Benchmark for C16H14CdN6S4 (P-1)

Volume: calculated: r2SCAN+rVV10 12.27 Å³/atom | expt.: 12.82 Å³/atom (293 K, diffraction)